We ran r2SCAN+rVV10 on monoclinic Y$_{2}$CoAl$_{3}$ (Cm) and found that its theoretical bandgap energy is 0.00 eV.
We ran SCAN+rVV10 on Al2NP (R3m) (-2.4% biaxial strain in the (0001) plane) and found that its energy relative to the unstrained structure is 14.86 meV atom⁻¹ and its avg. in-plane stress (+ = tension) is -6.498 GPa.
When CsLiPbF6 (P312) is calculated with r2SCAN+rVV10, the volume is 18.6 A^3/atom.
When monoclinic PdTeO$_{4}$ (C2/c) is calculated with DFT (PBEsol), the electron band mass is 2.42 mₑ.
In experiments on unstrained CaMoO4 (I41/a), the highest zone-centre phonon is 877 cm⁻¹ (Raman spectroscopy). When scheelite-type calcium molybdate (I4$_{1}$/a) (+0.5% biaxial strain in the (110) plane) is calculated with DFT (r2SCAN) (remark: without LO-TO splitting), the maximum zone-center phonon frequency (no LO-TO splitting) is 894 cm^-1.
We ran DFT (PBEsol) on Al3PAsSb (P3m1) (remark: without LO-TO splitting) and found that its maximum zone-center phonon frequency (no LO-TO splitting) is 425 cm^-1.
We ran DFT (r2SCAN) on tetragonal Ag$_{2}$ScBO$_{4}$ (I-4) (+1.2% shear strain between [100] and [001]) and found that its min. optical phonon freq. at Γ (imag. as negative) is 62.33 cm^-1, its orientationally averaged electronic relative permittivity ε$_{r}$,∞ is 4.583 and its orientationally averaged refractive index in the long-wavelength limit is 2.141.
When HfPt2Ge3 (Pm) is calculated with DFT-LDA, the N(E) within ~0.2 eV of E$_{F}$ is 0.582 states/eV per atom.
We ran DFT (PBEsol) on tetragonal ordered PbSe$_{0.5}$Te$_{0.5}$ (P4/nmm) (+0.8% biaxial strain in the (001) plane) and found that its volume is 31.5 A^3/atom.
We ran rev-vdW-DF2 on rhombohedral Te$_{2}$P$_{2}$Se (R-3m) and found that its polycrystalline shear modulus in the Voigt-Reuss-Hill approximation is 26.86 GPa, its E$_{Hill}$ is 66.10 GPa, its single-crystal elastic constant C11 is 114.4 GPa, its single-crystal elastic constant C12 is 24.69 GPa and its single-crystal elastic constant C13 is 21.39 GPa.
When trigonal InCdGaF$_{6}$ (P312) (+2.4% biaxial strain in the (0001) plane) is calculated with GW (G0W0 from HSE06), the theoretical smallest direct gap is 6.014 eV.
We ran DFT-LDA on trigonal BaCaAu$_{2}$Ag$_{2}$ (P-3m1) and found that its heat of formation is -0.50 eV per atom.
When monoclinic titanium triselenide (TiSe$_{3}$) (P2$_{1}$/m) is calculated with HSE06+D3(BJ) (remark: doubtful: the gap is so narrow that the bands may be crossed or inverted), the theoretical bandgap energy is 0.08 eV.
When hexagonal CsSrCO$_{3}$F (P-6m2) (+0.75% biaxial strain in the (11-20) plane) is calculated with DFT (r2SCAN), the volume is 17.8 A^3/atom.
We ran r2SCAN+D3(BJ)-ATM on rhombohedral SbAlPAs (R3m) and found that its volume is 26.3 A^3/atom.
We ran DFT (r2SCAN) on orthorhombic ordered Zr$_{0.5}$Hf$_{0.5}$N (Pmmn) (on the lattice of ZrTiN2) and found that its N(E) within ~0.2 eV of E$_{F}$ is 0.275 states/eV per atom.
When rhombohedral Ca$_{2}$LaC$_{2}$ (R-3m) is calculated with HSE12, the N(E) within ~0.2 eV of E$_{F}$ is 0.992 states/eV per atom.
We ran r2SCAN+rVV10 on LiAg2Ge (Fm-3m) and found that its N(E) within ~0.2 eV of E$_{F}$ is 0.234 states/eV per atom, its avg. Fermi velocity v$_{F}$ is 10.99 10⁵ m/s, its Drude plasma energy ħω_p averaged over directions is 6.836 eV and its directionally averaged resistivity–mean free path product is 11.62 10⁻¹⁶ Ω m².
We ran BEEF-vdW on orthorhombic Mn$_{2}$InGa$_{2}$ (Cmmm) (remark: not the ground state) and found that its N(E) within ~0.2 eV of E$_{F}$ is 0.483 states/eV per atom, its electron spin polarization in an energy window around E$_{F}$ is -16.84 % and its highest spin magnetic moment among all atomic sites is 3.454 Bohr magnetons.
When Y2PdAg (P4/mmm) (+2% biaxial strain in the (110) plane, other dimensions held) is calculated with PET-OMat-S (machine-learned potential), the min. optical phonon freq. at Γ (imag. as negative) is 67.72 cm^-1.
When hexagonal NbMo$_{2}$Se$_{2}$Te$_{4}$ (P-6m2) is calculated with r2SCAN+rVV10, the density is 6.961 g/cm3, the average nearest-neighbor distance is 2.681 Å, the length of lattice vector a is 3.513 Å, the lattice constant c is 21.28 Å and the ⟨d$_{NN}$⟩ (Nb site, 6-fold coordination) is 2.612 Å.
When orthorhombic RhPt$_{2}$Zn (Cmmm) (-4.5% biaxial strain in the (001) plane) is calculated with PBEsol+DMFT, the highest long-lived on-site d-electron moment in the paramagnetic (PM) phase is 0.136 Bohr magnetons, the max. instantaneous d moment is 1.240 Bohr magnetons and the quasiparticle mass renormalization is 1.114.
When tetragonal Sc$_{2}$Ga (I4/mmm) is calculated with DFT (PBEsol), the compression modulus is 73 GPa.
When monoclinic MgMnCu$_{4}$Si$_{2}$S$_{8}$ (Pm) is calculated with PET-OMat-S (machine-learned potential), the polycrystalline shear modulus in the Voigt-Reuss-Hill approximation is 29.21 GPa, the E$_{Hill}$ is 77.65 GPa, the max. Γ phonon freq. (computed cell) is 498.5 cm^-1, the mixing energy relative to MgCu$_{2}$SiS$_{4}$ and MnCu$_{2}$SiS$_{4}$ in the Pmn21 structure is 0.167 meV atom⁻¹, the polycrystalline Poisson's ratio ν (Hill average) is 0.329 and the v$_{L}$ (polycrystal) is 5.665 km/s.
We ran hybrid DFT (HSE06) on tetragonal K$_{2}$ZrBr$_{5}$I (I4mm) (remark: without LO-TO splitting) and found that its maximum zone-center phonon frequency (no LO-TO splitting) is 232 cm^-1.
When orthorhombic ordered Cs$_{0.75}$Rb$_{0.25}$Br (Cmmm) is calculated with DFT (r2SCAN) (remark: doubtful), the m$_{h}$* (harmonic average over directions) is 1.604 mₑ.
When BaPbO3 (C2/m) is measured, the volume is 15.47 Å³/atom (diffraction). We ran DFT (r2SCAN) on cubic barium metaplumbate and found that its volume is 15.8 A^3/atom.
When Ca2SnSeS2 (C2) is calculated with DFT (r2SCAN), the heat of formation is -1.73 eV per atom.
We ran optB86b-vdW on triclinic Mg$_{2}$SiGePSb$_{3}$ (P1) and found that its theoretical bandgap energy is 0.65 eV.
In experiments on unstrained LiNbO3 (R3c), the volume is 10.62 Å³/atom (diffraction). When ferroelectric lithium niobate (+2% biaxial strain in the (0001) plane) is calculated with PET-OMat-S (machine-learned potential), the volume is 11.4 A^3/atom.
When BaSrAu4Ag2Zn4 (C2/m) is calculated with DFT (PBEsol) (remark: without LO-TO splitting), the maximum zone-center phonon frequency (no LO-TO splitting) is 183 cm^-1.
We ran DFT (r2SCAN) on tetragonal GeP (I4mm) and found that its single-crystal elastic constant C13 is 15.25 GPa, its single-crystal elastic constant C33 is 167.0 GPa, its single-crystal elastic constant C44 is 30.73 GPa, its polycrystalline Poisson's ratio ν (Hill average) is 0.222, its v$_{L}$ (polycrystal) is 5.825 km/s and its transverse sound velocity v$_{t}$ of the polycrystalline aggregate is 3.484 km/s.